Computed values

At the PET-MAD-S 1.6 (machine-learned potential) level, a neutral In-on-Al antisite in InGaAl2N4 (P-42m) (32-atom cell, from the pure elements) shows a defect formation energy of 3.27 eV.
According to DFT (r2SCAN), orthorhombic In₂SiGeO₇ (#74) has a volume of 10.0 Å³/atom.
At the optB88-vdW level, hexagonal Ru₃LaGe₂ (#191) shows a calculated band gap of 0.00 eV.
According to rev-vdW-DF2, a (010) film of ordered TaAs₀.₅P₀.₅ (thickness ≈ 8 Å, indexed as {100} in the underlying tetragonal cell, Ge substituted for the outermost As) has a work function of 4.88 eV.
According to hybrid DFT (HSE06), the (11-20) surface of Sn2SSe (R-3m) (8.3 Å film) has an electron affinity of 3.61 eV.
According to DFT (PBEsol), cubic ZrP (remark: doubtful: the k-mesh, or the interpolation on it, may be too coarse) has a density of states within about 0.4 eV of the Fermi level of 0.458 states/eV per atom.
According to DFT (PBE), a neutral Ag-on-Na antisite in Na2AgBi3S6 (P-1) (24-atom cell, from the pure elements) has a defect formation energy of 2.15 eV.
At the DFT (LDA) level, the (100) surface of Cd4ZnS3Se2 (Imm2) (6.2 Å film) shows an ionization energy of 5.91 eV.
At the DFT (r2SCAN) level, the (11-20) surface of NaCrSe2 (R-3m) (7.6 Å film) shows a net moment of 0.75 μB/atom.
At the PBE+D3(BJ) level, rhombohedral Sn₂TiSe₆ (#148) shows an energy of formation of -0.55 eV/atom.
According to PBEsol+D3(BJ), a sheet of trigonal ordered GaTe₀.₅Se₀.₅ (#156) (number of layers: 1) has an energy of formation of -0.27 eV/atom.
According to WC, orthorhombic MoSnV₂O₈ (#71) has a net moment of 0.33 μB/atom.
At the hybrid DFT (HSE06) level, Hf2ZrS3Se3 (P3m1) shows a calculated widest gap near the Fermi level of 0.788 eV and a calculated gap between filled and empty levels of 0.788 eV.
According to DFT (r2SCAN), neutral Ge on the Pd site (site 1 of 2) in orthorhombic NiPdGe (#31) (vs. pure elements, 24 atoms/cell) (remark: doubtful: it includes the strain energy of another functional's geometry) has a defect formation energy of 2.15 eV.
According to DFT (PBEsol), neutral B in an interstitial position in rutile VO₂ (#136) (calculated in a cell of 24 atoms) has a largest shift of a host atom of 0.317 Å.
According to DFT (PBE), rocksalt CdS has a volume of 20.6 Å³/atom. In experiments on CdS (F-43m), the volume is 24.81 Å³/atom (diffraction).
At the DFT (PBEsol) level, neutral Cu on the S site (5-fold site) in covellite CuS (calculated in a cell of 36 atoms) shows a density of states within about 0.4 eV of the Fermi level of 0.289 states/eV per atom.
At the r2SCAN+rVV10 level, a sheet of rhombohedral NiO₈ICl (#146) (number of layers: 1) shows a mean distance to the nearest neighbour of 1.644 Å, a height between the outermost atoms of 6.745 Å and a lattice constant a of 4.894 Å.
At the DFT (PBEsol) level, the (100) surface of monoclinic MoP₂ (#12) (3.7 Å thick layer) shows a calculated band gap of 0.00 eV. As measured, bulk MoP2 (orthorhombic Cmc21) has a band gap of 0 eV (metallic, no gap).
According to DFT (PBEsol), the (100) surface of tetragonal Pd₃Na (#139) (5.9 Å thick layer) has a density of states within about 0.2 eV of the Fermi level of 0.868 states/eV per atom.
According to PBE+D3(BJ), As substituting for Te (6-fold site) in Sb2Te3 (R-3m) (16.7% As) has a lattice constant a of 4.163 Å, a lattice constant c of 29.36 Å, a mean distance from the doped site to its 6 nearest neighbours of 2.909 Å and a change in volume per atom of -6.661 %.
According to DFT (PBEsol), cubic Au₃W (#225) (remark: doubtful) has a density of states within about 0.4 eV of the Fermi level of 0.854 states/eV per atom.
According to DFT (PBE), a neutral Si monovacancy in monoclinic ordered TiSi₀.₅Ge₀.₅ (#10) (calculated in a cell of 24 atoms) has a density of states within about 0.4 eV of the Fermi level of 0.756 states/eV per atom.
At the DFT (r2SCAN) level, orthorhombic Mo₂ZrN₃ (#36) shows a volume of 10.8 Å³/atom.